compound & symmetry & case & theory & remark & result & measured \\
\hline
CuGa$_2$SbS$_2$ & I$\bar{4}$m2 & - & r²SCAN & - & theoretical band gap 0.00 eV & - \\
MnPt7 & I4/mmm & - & AM05 & - & density of states within about 0.2 eV of the Fermi level 1.149 states/eV per atom; spin polarisation near the Fermi level 22.79 %; largest spin moment on one atom 3.560 μB & - \\
Ir2Co8CuNi & C2 & - & PBEsol & - & formation energy 0.07 eV per atom & - \\
CaIrGa$_6$ & P4/mmm & - & PBEsol & - & volume 18.7 Å³ per atom & - \\
SrCu$_2$SnSb$_2$ & P$\bar{3}$m1 & - & r²SCAN & - & elastic constant C33 62.35 GPa; elastic constant C44 26.71 GPa; Poisson's ratio (Hill average) 0.304; longitudinal speed of sound in a polycrystal 3.722 km/s; transverse speed of sound in a polycrystal 1.974 km/s; elastic Debye temperature 225.1 K & - \\
Cu$_3$SbS$_4$ & P$\bar{4}$3m & - & MACE-MPA-0 (machine-learned potential) & without LO-TO splitting & highest zone-center phonon frequency 278 cm⁻¹ & Cu3SbS4 (I-42m): highest zone-centre phonon = 344 cm⁻¹ (film, Raman) \\
HfSnS2Te2 & Imma & - & PET-MAD-S 1.6 (machine-learned potential) & - & formation energy -0.79 eV per atom & - \\
RbCuWO$_4$ & I$\bar{4}$ & - & HSE06 & - & volume 19.7 Å³ per atom & - \\
Au$_2$CeGa$_2$ & I4/mmm, No. 139 & - & r²SCAN & - & volume 20.3 Å³ per atom & - \\
BaTl$_4$Sb$_2$ & C2/m & - & HSE06 & - & theoretical band gap 0.00 eV & - \\
TiSnS$_4$ & I$\bar{4}$ & - & LDA+SOC & - & hole mass (harmonic mean over directions) 0.755 m_e & - \\
SiSe2 & P21/c & - & revM11 & - & theoretical smallest direct gap 8.261 eV & - \\
Cd$_3$Hg$_4$S$_3$Se$_4$ & R3m & - & LDA & doubtful: it includes the strain energy of another functional's geometry & formation energy -0.42 eV per atom & - \\
PtAl$_4$Pb & P4/mmm & - & PBEsol & - & theoretical band gap 0.00 eV & - \\
Mg$_4$CoCu$_3$ & P4/mmm & - & PBEsol & - & lowest optical phonon at the zone centre (negative if imaginary) 50.99 cm⁻¹ & - \\
tetragonal germanium disulfide & I$\bar{4}$2d & - & PBEsol & without LO-TO splitting & highest zone-center phonon frequency 396 cm⁻¹ & - \\
Sn$_6$H$_{18}$F$_2$N$_2$Pd & C2/m & under 3 GPa pressure & GW (G0W0 from PBE) & - & theoretical band gap 3.17 eV & - \\
Al4InGaP4As2 & Cm & - & r²SCAN & - & mean electron effective mass 0.34 electron masses & - \\
Ca$_2$MgAg$_4$Ga$_3$ & P$\bar{4}$m2 & - & HSE06 & - & density of states within about 0.2 eV of the Fermi level 0.377 states/eV per atom & - \\
Sc$_4$MoIr$_3$ & I4/mmm & - & rev-vdW-DF2 & doubtful & net magnetic moment 0.08 μB per atom & - \\
Fe$_4$RhPd$_3$ & P4/mmm & - & HSE06 & - & theoretical band gap 0.00 eV & - \\
Ag2Li2TiS4 & Cm & - & PBE0 & doubtful: it includes the strain energy of another functional's geometry & energy relative to the I-42m order -14.98 meV/atom & - \\
Mn$_3$Cu & Pmmn & under uniaxial strain of -2.25% in the [001] direction & r²SCAN & doubtful & density of states within about 0.2 eV of the Fermi level 0.785 states/eV per atom; spin polarisation near the Fermi level -34.91 %; largest spin moment on one atom 2.853 μB & - \\
Eu$_2$In$_6$Cd & P$\bar{3}$m1 & - & MACE-MPA-0 (machine-learned potential) & - & lowest optical phonon at the zone centre (negative if imaginary) 25.67 cm⁻¹ & - \\